DFT results

With DFT-HSE06, we obtain for Ge9N8Se2S4 (Pma2, #28) a calculated band gap of 3.1 eV.

Calculations on NaGaO2 (sodium metagallate) (I-42d, #122) with r²SCAN, for one domain at 0 K yield a size of the longitudinal piezoelectric coefficient d along c of 0.0 pC/N.

With DFT-r2SCAN, we obtain for LiCaSi (Immm, #71) a net moment of 0.1 μB per atom.

Calculations on LiMgF3 (P2_1/c, #14) with DFT-PBEsol yield a static permittivity of 12.

With DFT-r2SCAN, we obtain for K2TiO3 (Cmc21) an energy of formation of -2.6 eV per atom. As measured, K2TiO3 (Cmcm) has a formation enthalpy of -1610 kJ/mol.

With r²SCAN+rVV10, we obtain for K2SnBr6 (P21/c) (remark: without LO-TO splitting) a top optical phonon of 219 cm⁻¹.

Calculations on CsGeBr3 (cesium tribromogermanate) (Cmcm, #63) with r²SCAN+rVV10 yield an energy of formation of -1.2 eV per atom.

Calculations on SrLaPt2Sb2 (P63/mmc) with DFT-r2SCAN yield an energy of formation of -1.2 eV per atom.

With r²SCAN+rVV10, we obtain for CaPtSi (P2_13, #198) (element: Ca) a field gradient Vzz at Ca of 0.83 10²¹ V/m², an asymmetry η of the gradient at Ca of 0.00, a quadrupole coupling of ⁴³Ca of 0.82 MHz and a frequency of ⁴³Ca's highest NQR line of 0.18 MHz.

Calculations on Ho2AlGe2 (Immm, #71) with DFT-PBEsol yield a mean linear thermal expansion at 300 K in the full quasi-harmonic approximation by PBEsol of 13.0 10⁻⁶/K and a share of the other modes' expansion at 300 K that stiffening modes cancel, by PBEsol of 0.0 %.

With DFT-r2SCAN, we obtain for KY2CuS4 (Cmcm, #63) a density of 3.73 g/cm³, an energy above competing phases of -23 meV/atom and a cohesive energy of 5.03 eV/atom.

With rev-vdW-DF2, we obtain for antifluorite Rb2O (Fm-3m) an energy of formation of -1.1 eV per atom. Measurements on it find a formation enthalpy of -339 kJ/mol (298 K).

With r²SCAN+rVV10, from the Fermi surface, we obtain for Ta2CSb2 (P-3m1) a mean plasma frequency of 5.33 eV.

With DFT-PBEsol, we obtain for RaSr2Ca (R-3m) a volume of 52 Å³ per atom.

With r²SCAN+rVV10, we obtain for sudovikovite (platinum(IV) selenide) a volume of 21 Å³ per atom. Experiment gives it a volume of 20.18 Å³/atom (diffraction).

With DFT-r2SCAN, we obtain for Mo3Ir (Pm-3n, #223) a calculated band gap of 0.0 eV. In the lab, it shows a band gap of 0 eV (a metal, no gap).

With DFT-r2SCAN, we obtain for W4Tc (I4/m, #87) an energy of formation of 0.0 eV per atom.

Calculations on Sc2PbC (P6_3/mmc, #194) with r²SCAN+rVV10 yield a share of sunlight that a flat surface absorbs of 48 %, a plasmonic quality −ε1/ε2 at 633 nm of 0.00, a reflectance at 633 nm of 54 %, a transmittance of daylight through a film 10 nm thick of 31 % and a contrast of the reflectance between polarisations at 633 nm of 20 points.

With r²SCAN+rVV10, we obtain for Li4CaSn4Te7 (P21/m) a density of 5.23 g/cm³, an energy above competing phases of 19 meV/atom and a cohesive energy of 3.31 eV/atom.

With time-dependent LDA, we obtain for CsAlS2 (C2/c, #15) a main peak of electron energy loss by TDDFT of 20.1 eV.

Calculations on SrMg3Hg (P4/nmm, #129) with DFT-r2SCAN yield a net moment of 0.0 μB per atom.

With DFT-r2SCAN, we obtain for Cs2PdF5 (P4/mmm, #123) a density of 4.41 g/cm³, an energy above competing phases of 5 meV/atom, a cohesive energy of 3.60 eV/atom and a states at Fermi level of 0.07 per eV per atom.

Calculations on Sn3Se2S4 (C2/m, #12) with DFT-HSE06 yield a calculated band gap of 1.9 eV.

Calculations on Li3Cu6Cl5 (P4/mmm, #123) with DFT-r2SCAN yield a share of sunlight that a flat surface absorbs of 69 % and a ratio of the second-greatest to the greatest of the three principal plasma energies of 1.

Calculations on SrTi2SnO6 (R3m, #160) with DFT-r2SCAN yield an energy of formation of -2.9 eV per atom.

With DFT-r2SCAN, we obtain for NaBaP (P4/nmm, #129) a density of 3.72 g/cm³, an energy above competing phases of 21 meV/atom and a cohesive energy of 3.13 eV/atom.

Calculations on HgZnCl4 (P-42c, #112) with HSE06+D3 yield a calculated band gap of 3.9 eV.

Calculations on RbKSn4 (Cm, #8) with DFT-r2SCAN yield a net moment of 0.0 μB per atom.

Calculations on RaSrMg2Se4 (Cm, #8) with r²SCAN+rVV10 yield a volume of 29 Å³ per atom.

Calculations on Na2BaMg(PO4)2 (P-3m1) with DFT-HSE06 yield a volume of 12 Å³ per atom. Experiment gives Na2BaMg(PO4)2 (P-3) a volume of 12.17 Å³/atom (diffraction).

Calculations on Tl3(OH)2Cl (Cm, #8) with vdW-DF-cx yield a calculated band gap of 1.4 eV.

Calculations on GaTeCl (Cmc21) with r²SCAN+rVV10 yield a static permittivity of 9.